First-principles data

PBEsol predicts that orthorhombic Ca2LaPt2PdGe3 (No. 38) has a bulk elastic modulus of 96 GPa.
MACE-MPA-0 (machine-learned potential) predicts that Cs2KIrO6 (Fm-3m) has a bulk elastic modulus of 34 GPa.
MACE-MPA-0 (machine-learned potential) predicts that tetragonal InAlB2N4 (No. 121) has a bulk elastic modulus of 225 GPa.
PET-OMat-S (machine-learned potential) gives MnBi2O6 (P-31m) (remark: not the ground state) a bulk elastic modulus of 90 GPa.
PET-OMat-S (machine-learned potential) predicts that rhombohedral Ba2Pd6GaAs (No. 166) has a bulk elastic modulus of 77 GPa.
PBEsol predicts that triclinic Y3CuS6 (No. 2) has a bulk elastic modulus of 64 GPa.
rev-vdW-DF2 predicts that hexagonal tantalum diboride (in the MoB2 lattice) has a bulk elastic modulus of 342 GPa. When TaB2 (AlB2-type hexagonal, P6/mmm) is measured, the bulk modulus is 336.3 GPa (powder, equation of state from high-pressure X-ray diffraction).
PET-MAD-S 1.6 (machine-learned potential) gives orthorhombic ZrAuAl (No. 74) a bulk elastic modulus of 124 GPa.
HSE06 gives cubic Rb3CrH6 (No. 225) a bulk elastic modulus of 22 GPa.
rev-vdW-DF2 gives monoclinic BiBr2I (No. 12) a bulk elastic modulus of 12 GPa.
PET-OMat-S (machine-learned potential) predicts that rhombohedral MgCr3VTe8 (No. 160) has a bulk elastic modulus of 34 GPa.
PET-OMat-S (machine-learned potential) gives Nb4LiAlC2 (P-6m2) a bulk elastic modulus of 88 GPa.